Computed values

compound & symmetry & case & theory & calculated min. direct gap [eV] & measured \\
\hline
beta-cristobalite SiO$_2$ & I$\bar{4}$2d, no. 122 & +2% uniaxial deformation along [110], cell otherwise fixed & sX-LDA & 7.305 & unstrained SiO2 (P42/mnm): optical gap = 8.75 eV (single crystal, 290 K, optical absorption threshold) \\